Crystal & Space group & Case & lab value & Method & Result \\
\hline
rhombohedral VF3 & R-3c & - & density 3.36 g/cm³ (293 K, pyknometry), a = 5.17, c = 13.4 Å (VF3 type) & GGA-PBEsol & theoretical density 3.567 g/cm³; mean nearest-neighbor separation 1.924 angstrom; lattice parameter a 5.096 angstrom; cell length c 13.41 angstrom; ⟨d⟩ from the V site to its 6 NNs 1.924 angstrom \\
hexagonal PbScPBr2 & P-6m2 & - & - & r2SCAN+rVV10 & theoretical density 4.031 g/cm³; mean nearest-neighbor separation 2.828 angstrom; lattice parameter a 4.256 angstrom; cell length c 11.63 angstrom; ⟨d⟩ from the Br site to its 3 NNs 3.075 angstrom \\
tetragonal CuNaO & I4/mmm & - & a = 8.87, c = 4.67 Å (diffraction) & GGA-PBEsol & theoretical density 3.794 g/cm³; mean nearest-neighbor separation 2.003 angstrom; lattice parameter a 8.749 angstrom; cell length c 4.690 angstrom; ⟨d⟩ from the Na site to its 4 NNs 2.360 angstrom \\
tetragonal AgAuMg6 & P4/mmm & - & - & GGA-PBEsol & theoretical density 4.891 g/cm³; mean nearest-neighbor separation 2.970 angstrom; lattice parameter a 4.200 angstrom; cell length c 8.673 angstrom; ⟨d⟩ from the Ag site to its 12 NNs 3.025 angstrom \\
cubic La4Se3S & Pm-3m & - & - & GGA-PBE & theoretical density 6.171 g/cm³; mean nearest-neighbor separation 3.027 angstrom; lattice parameter a 6.054 angstrom; ⟨d⟩ from the La site to its 6 NNs 3.027 angstrom \\
SrSnNbTiO6 & F-43m & -1.5% biaxial strain in the (001) plane & - & GGA-PBE & theoretical density 5.840 g/cm³; mean nearest-neighbor separation 2.139 angstrom; minimum first-shell coordination distance d_min of Sn 2.790 angstrom; longest Sn bond length in the first coordination shell 2.826 angstrom; out-of-plane strain ε_⊥ for the (001) orientation 1.043 % \\
orthorhombic InAgS2 & Pmm2 & - & InAgS2 (chalcopyrite, I-42d): density 5 g/cm³ (low-temperature form) & GGA-PBEsol & theoretical density 5.000 g/cm³; mean nearest-neighbor separation 2.489 angstrom \\
tetragonal SnZnO2 & P4/nmm & under an applied pressure of 16 GPa & - & rev-vdW-DF2 & theoretical density 6.880 g/cm³; mean nearest-neighbor separation 2.096 angstrom; minimum first-shell coordination distance d_min of Sn 2.213 angstrom; longest Sn bond length in the first coordination shell 2.213 angstrom; volumetric change -23.70 % \\
PbSi5C6 & P3m1 & - & - & GGA-PBEsol & theoretical density 5.061 g/cm³; mean nearest-neighbor separation 1.900 angstrom; lattice parameter a 3.176 angstrom; cell length c 15.76 angstrom; ⟨d⟩ from the Pb site to its 4 NNs 2.162 angstrom \\
SnGeIn2Te5 & R3m & - & - & rev-vdW-DF2 & theoretical density 6.354 g/cm³; mean nearest-neighbor separation 2.949 angstrom; lattice parameter a 4.286 angstrom; cell length c 52.19 angstrom; ⟨d⟩ from the In site to its 6 NNs 3.042 angstrom \\
rock-salt ZrC & Fm-3m & - & density 6.7 g/cm³ (ceramic, bulk density), a = 4.694 Å & GGA-PBEsol & theoretical density 6.726 g/cm³; mean nearest-neighbor separation 2.336 angstrom; lattice parameter a 4.672 angstrom; ⟨d⟩ from the Zr site to its 6 NNs 2.336 angstrom \\
LiMg14MnO16 & P4/mmm & - & - & GGA-PBEsol & theoretical density 3.678 g/cm³; mean nearest-neighbor separation 2.047 angstrom; lattice parameter a 8.399 angstrom; cell length c 4.212 angstrom; ⟨d⟩ from the Mn site to its 6 NNs 2.036 angstrom \\
trigonal VZrHfO6 & P3m1 & - & - & GGA-PBE & theoretical density 7.399 g/cm³; mean nearest-neighbor separation 2.119 angstrom; lattice parameter a 3.547 angstrom; cell length c 8.583 angstrom; ⟨d⟩ from the V site to its 8 NNs 2.103 angstrom \\
monoclinic MoTiSe4 & P2/m & - & - & rVV10 & theoretical density 5.865 g/cm³; mean nearest-neighbor separation 2.578 angstrom; lattice parameter a 5.999 angstrom; unit-cell parameter b 3.472 angstrom; cell length c 6.250 angstrom; interaxial angle β in the conventional cell 90.15 degrees \\
chalcopyrite ZnSiAs2 & I-42d & - & density 4.69 g/cm³ (298 K, pycnometry), a = 5.606 Å & GGA-PBEsol & theoretical density 4.721 g/cm³; mean nearest-neighbor separation 2.388 angstrom; lattice parameter a 5.596 angstrom; cell length c 10.93 angstrom; ⟨d⟩ from the Si site to its 4 NNs 2.371 angstrom \\
orthorhombic Li2SeO4 & Cmcm & - & - & GGA-PBEsol & theoretical density 3.427 g/cm³; mean nearest-neighbor separation 1.761 angstrom; lattice parameter a 5.716 angstrom; unit-cell parameter b 8.552 angstrom; cell length c 6.220 angstrom \\